Simulation summary

TiS2 [No. 164] was studied in RPBE, where its DOS within ~0.2 eV of EF equals 0.173 states/eV per atom and its avg. Fermi velocity vF equals 3.294 10⁵ m/s.
The (11-20) surface of PbHgTi4C2 [No. 187] (4.7-Å-thick slab) was studied in r2SCAN meta-GGA, where its work function Φ equals 3.54 eV.
The (100) surface of guanajuatite (Bi2Se3) (11.7-Å-thick slab) was studied in r2SCAN meta-GGA, where its electron affinity equals 4.33 eV.
A sheet of Ga2TeS [R3m] (1 layer) was studied in r²SCAN+D3(BJ), where its calculated bandgap energy equals 1.36 eV.
Within WC, a two-dimensional (2D) nanosheet of Mo3Te4Se2 is found to have a ΔEf of -0.39 eV per atom.
Ga2AlInO6 [No. 8] was studied in PBE0@PBE, where its calculated bandgap energy equals 4.48 eV.
Within HSEsol, a sheet of Mo3S4SeTe [Cm] (3 layers) (remark: doubtful) is found to have a valence band maximum below the vacuum level of 4.62 eV.
Within DFT (PBEsol), GaIn4P3As2 [No. 8] is found to have a cell volume per atom of 25.5 Å^3/atom.
Within CHGNet 0.3.0 (machine-learned potential), the (10-10) surface of CuBi [P63/mmc] (7.5 Å film) is found to have a surface energy σ of 0.37 J/m2.
Within WC, MgScGe2 [Amm2] is found to have a DOS within ~0.2 eV of EF of 0.455 states/eV per atom and an avg. Fermi velocity vF of 4.342 10⁵ m/s.
Within DFT-LDA, a bismuth atom occupying a silicon lattice site in Rh2ThSi2 [No. 139] (1 of 10 replaced) (remark: doubtful: it includes the strain energy of another functional's geometry) is found to have a substitutional energy of 2.67 eV.
The (11-20) surface of Hg3SeTe2 [P3m1] (6.8 Å film) was studied in DFT (PBE), where its valence band maximum below the vacuum level equals 4.92 eV.
Within DFT (PBEsol), the (001) surface of monoclinic NiP2 [C2/c] (14.5 Å film) is found to have a surface energy σ of 1.83 J/m2.
A neutral vacancy on the zinc sublattice in ZnMgO2 [No. 166] (vs. pure elements, 28 atoms/cell) was studied in MACE-MPA-0+D3(BJ) (machine-learned potential), where its formation energy equals 3.97 eV.
A gallium atom occupying a silicon lattice site (next to 3 N and 1 O) in BaSi6N8O [No. 8] (1 of 12 replaced) was studied in r2SCAN meta-GGA, where its unit-cell edge length a equals 10.86 Å, its lattice parameter b equals 8.210 Å, its lattice constant c equals 4.896 Å, its average of the 4 shortest interatomic distances from the doping site equals 1.855 Å and its atomic volume change ΔΩ/Ω0 equals 2.135 %.
Within SCAN, a neutral Si vacancy in 2H-SiC [P63mc] (36-atom cell) is found to have a calculated width of the largest electronic gap close to EF of 1.241 eV and a calculated energy gap between occupied and unoccupied states of 0.000 eV. Experimentally, undoped SiC (2H, P63mc) has a band gap of 3.3 eV.
The (0001) surface of ilmenite-type LiNbO3 [R-3] (4.7 Å film) was studied in optB88-vdW (remark: doubtful: it includes the strain energy of another functional's geometry), where its surface energy σ equals 0.56 J/m2.
The (0001) surface of Ni3Sn-type Al3La [No. 194] (9.2-Å-thick slab) was studied in DFT (PBEsol), where its work function Φ equals 3.29 eV.
The (101) surface of CuO [No. 131] (5.1-Å-thick slab) was studied in PET-OMat-S (machine-learned potential), where its surface energy σ equals 0.55 J/m2.
A sheet of InGaSSe [P3m1] (2 layers) was studied in PBE+D3(BJ), where its valence band maximum below the vacuum level equals 5.84 eV.
rutile (TiO2) was studied in DFT (PBEsol), where its cell volume per atom equals 10.3 Å^3/atom. In experiments on it, the volume is 10.38 Å³/atom (diffraction).
The (10-10) surface of NiAs-type CuSn [No. 194] (14.3-Å-thick slab) was studied in DFT (PBEsol), where its surface energy σ equals 0.97 J/m2.
YB2C2 [No. 127] was studied in DFT (PBEsol), where its DOS within ~0.4 eV of EF equals 0.169 states/eV per atom, its G_VRH equals 132.7 GPa, its Hill Young's modulus EH equals 321.7 GPa, its elastic modulus C11 equals 537.6 GPa, its elastic modulus C12 equals 213.9 GPa and its elastic modulus C13 equals 41.71 GPa. Measurements on YB2C2 (P4/mbm) find a shear modulus of 87 GPa (polycrystal) and a Young's modulus of 207 GPa (polycrystal).
Neutral palladium on the silicon site (next to 2 Ni, 2 Pd and 5 Ru) in Ni3PdRu4Si4 [No. 6] (24-atom host supercell) was studied in DFT (PBEsol), where its DOS within ~0.4 eV of EF equals 0.818 states/eV per atom.
NiZrGe2 [No. 31] was studied in PET-OMat-S (machine-learned potential) (remark: without LO-TO splitting), where its highest-frequency Γ mode without LO–TO splitting equals 269 cm-1.
Within DFT (PBEsol), the (001) surface of CsSeO4 [No. 141] (3.6-Å-thick slab) is found to have a calculated bandgap energy of 0.00 eV.
Within MACE-MPA-0 (machine-learned potential), the (0001) surface of t-Te (6.0-Å-thick slab) (remark: doubtful) is found to have a surface energy σ of 0.27 J/m2.
A two-dimensional (2D) nanosheet of SnTiS4 [No. 10] (1L nanosheet) was studied in PBE+D3(BJ), where its ΔEf equals -0.82 eV per atom.
Within revTPSS, a neutral vacancy on the nitrogen sublattice (next to 6 Ti) in TiZrN2 [No. 166] (32-atom host supercell) is found to have a DOS within ~0.4 eV of EF of 0.379 states/eV per atom.
Within PBE+D3(BJ), a two-dimensional (2D) nanosheet of Ga2TeSe [No. 156] (2-layer) is found to have a cleavage energy Ecl of 0.32 J/m2.
Within WC, a manganese atom occupying a copper lattice site in NiCu3 [No. 221] (with 4.17% manganese) is found to have a DOS within ~0.4 eV of EF of 0.497 states/eV per atom, a DOS spin polarization near EF of -5.74 %, a total magnetization of the cell of 4.488 μ_B and a largest local magnetic moment (spin contribution) of 3.361 μ_B.
Within DFT-LDA, a neutral vacancy on the titanium sublattice (site 2 of 2) in Ti2N2ClBr [No. 160] (24-atom host supercell) is found to have a total magnetization of the cell of 0.000 μ_B and a largest local magnetic moment (spin contribution) of 0.000 μ_B.